Computed values

## Mn2AlSi (I4mm)
DFT-HSE06 results
volume: 12.6 Å^3/atom

## MgCd2SeTe2 (Cm), at 8 GPa
PET-MAD-S 1.6 (machine-learned potential) results
volume: 28.0 Å^3/atom

## IrGe (Pnma)
DFT-r2SCAN results
volume: 15.7 Å^3/atom
expt.: volume = 15.37 Å³/atom (diffraction)

## Cs$_{2}$GeF$_{4}$Br$_{2}$ (I4/mmm)
DFT-HSE06 results
volume: 29.8 Å^3/atom